Comparing methods with experiment: longitudinal speed of sound

### bcc Cs
| source | value | notes |
|---|---|---|
| expt. | 1090 m/s, or 1.09 km/s | 295 K |
| PET-MAD-S 1.6 (machine-learned potential) | 1.338 km/s | calculated |
| DFT (r2SCAN) | 1.24 km/s | calculated |

### NaCdSb (Pnma)
| source | value | notes |
|---|---|---|
| expt. | 2.836 km/s | ceramic, measured speed of sound |
| expt. | 2.84 km/s | at room temperature, by ultrasonic echoes |
| r2SCAN+rVV10 | 3.36 km/s | calculated |

### Yb (Fm-3m)
| source | value | notes |
|---|---|---|
| expt. | 1.94 km/s | - |
| expt. | 1820 m/s, or 1.82 km/s | fcc |
| DFT (r2SCAN) | 2.1 km/s | calculated |

### rock-salt SrO (Fm-3m)
| source | value | notes |
|---|---|---|
| expt. | 5.674 km/s | 300 K, Hill average of single-crystal elastic constants |
| expt. | 5.761 km/s | 240 K, Hill average of single-crystal elastic constants |
| expt. | 5.771 km/s | rock salt, single crystal, 298 K, Hill average from single-crystal constants, ultrasonic pulse |
| expt. | 5.817 km/s | rock salt, single crystal, 298 K, Hill average from single-crystal constants, ultrasonic pulse |
| DFT (LDA) | 5.997 km/s | calculated |
| PET-OMAD-S (machine-learned potential) | 5.641 km/s | calculated |
| optPBE-vdW | 5.797 km/s | calculated |